Q: What does HSE06 give for monoclinic C$_{2}$Lu$_{2}$N$_{4}$O (space group C2/c)?
A: The computed E$_{g}$ (direct) is 5.112 eV.

Task: estimate the r2SCAN result for tetragonal CrPtRh$_{6}$ (space group P4/mmm).
Answer: magnetic moment 0.05 μ_B/atom

Q: What does mTASK give for orthorhombic HfMoO$_{8}$TiZr (space group P222) ([010] axis strained uniaxially by +1.6%)?
A: The magnetic moment is 0.17 μ_B/atom.

Task: estimate the PBEsol result for tetragonal Al$_{2}$Ba$_{2}$O$_{5}$ (space group P4/mmm) (at p = 20 GPa).
Answer: computed E$_{g}$ (direct) 0.938 eV

Q: What does GLLB-SC give for cubic barium monoselenide (space group Pm$\bar{3}$m)?
A: The conduction-band effective mass is 0.37 m_0.

Q: What does HSE06 give for rhombohedral Cu$_{2}$Ga$_{3}$Zn$_{3}$ (space group R32) (fixed Ag$_{2}$Zn$_{3}$Ga$_{3}$ cell)?
A: The computed energy gap is 0.00 eV.

Task: estimate the r2SCAN result for Mo5Ag2 (space group C2/m).
Answer: near-Fermi-level density of states (DOS, window half-width ≈ 0.2 eV) 0.672 states/eV per atom

Task: estimate the PBEsol result for Sr2Cu2CoO2S2 (space group I4/mmm).
Answer: formation energy per atom -1.41 eV atom⁻¹

Q: What does LDA give for pyrite-type manganese ditelluride?
A: The magnetic moment is 1.43 μ_B/atom.

Q: What does r2SCAN give for a two-dimensional structure of SeSn$_{2}$Te (biaxial in-plane strain ε = -2.4%)?
A: The elastic strain energy is 10.32 meV/atom and the average in-plane stress (tensile positive) is -2.908 N/m.

Q: What does r2SCAN give for rhombohedral BaMgZn$_{2}$ (space group R3m)?
A: The V/N is 27.5 Å3/atom.

Task: estimate the PBEsol+D3 result for monoclinic C$_{16}$F$_{8}$I$_{2}$ (space group P2$_{1}$/c) (at p = 2 GPa) (remark: doubtful).
Answer: directional harmonic mean hole mass ⟨1/m$_{h}$*⟩⁻¹ 2.719 m_0

Q: What does MACE-MPA-0 (machine-learned potential) give for hexagonal AsAuN$_{2}$Ti$_{4}$ (space group P$\bar{6}$m2)?
A: The formation energy per atom is -1.22 eV atom⁻¹.

Task: estimate the LDA result for orthorhombic Ag$_{2}$AlSe$_{4}$Sr (space group I222) (remark: doubtful: it includes the strain energy of another functional's geometry).
Answer: formation energy per atom -0.84 eV atom⁻¹

Task: estimate the LDA result for cubic titanium disulphide (space group Pa$\bar{3}$).
Answer: V/N 17.0 Å3/atom
Experiment gives TiS2 (C2/m) a volume of 39.12 Å³/atom (diffraction).

Task: estimate the r²SCAN+SOC result for NaK3ZrSe2S2 (space group Cmm2).
Answer: conduction-band effective mass 0.79 m_0